Benchmark for Sr3Hg2 (P4/mbm)

Lattice constant c. Calculations give 4.492 Å with DFT (PBE). Experiment gives 4.553 Å (crystal structure refinement).

Lattice constant a. Calculations give 9.112 Å with DFT (PBE). In the lab it is 8.883 Å (U3Si2 type).